First-principles data

DFT-r2SCAN run on B4Cr2Sc in Immm, orthorhombic finished: largest spin moment within a sphere = 2.11 μB
r²SCAN+rVV10 run on C20H20CoN2O8 in P-1 finished: largest spin moment within a sphere = 2.61 μB
DFT-r2SCAN run on Ba5Ru2O10 in P63/mmc finished: largest spin moment within a sphere = 1.44 μB, best other order less best altermagnet = -8.0 meV per magnetic atom
DFT-r2SCAN run on Li3S6UY2 in C2/m, monoclinic finished: largest spin moment within a sphere = 2.51 μB
DFT-r2SCAN run on Cr3Mn2Ga2 in R-3m finished: largest spin moment within a sphere = 3.55 μB
DFT-r2SCAN run on ScMn6Sn6 in P6/mmm finished: largest spin moment within a sphere = 3.57 μB, best other order less best altermagnet = -101 meV per magnetic atom; vs expt.: ordered moment = 2.15 μB (powder, for Mn, 2 K, neutron diffraction)
r²SCAN+U run on cobalt(III) phosphate (CoPO4) in Pna2_1, orthorhombic finished: largest spin moment within a sphere = 2.89 μB, mean spin splitting in the top 1 eV of filled states = 0.017 eV, mean spin splitting in the bottom 1 eV of empty states = 0.005 eV, best other order less best altermagnet = 3.1 meV per magnetic atom; vs expt.: CoPO4 (Pnma): ordered moment = 3.1 μB (for Co, neutron powder diffraction)
DFT-r2SCAN run on AgGa2Ir2MnTi2 in P-4m2, tetragonal finished: largest spin moment within a sphere = 3.51 μB
DFT-r2SCAN run on cobalt(III) sulfide (Co2S3) in P-31c, trigonal finished: largest spin moment within a sphere = 1.93 μB
DFT-r2SCAN run on TiCoIr2 in P4/mmm finished: largest spin moment within a sphere = 1.59 μB
r²SCAN+rVV10 run on Ni2Se4V in P-42m, tetragonal finished: largest spin moment within a sphere = 0.95 μB
DFT-r2SCAN run on MgO4Ru in P2_1/c, monoclinic finished: largest spin moment within a sphere = 0.86 μB, best other order less best altermagnet = -2.6 meV per magnetic atom
DFT-r2SCAN run on Ba2Cu2F12Ga in P-1, triclinic finished: largest spin moment within a sphere = 1.02 μB
DFT-r2SCAN run on Eu3O7Ru in Cmcm, orthorhombic finished: largest spin moment within a sphere = 6.01 μB, best other order less best altermagnet = -7.0 meV per magnetic atom
DFT-r2SCAN run on Co2Mg3Sc2 in Cmmm, orthorhombic finished: largest spin moment within a sphere = 1.30 μB
r²SCAN+U run on CaCuCmO3Cl in P4/nmm, tetragonal finished: largest spin moment within a sphere = 6.33 μB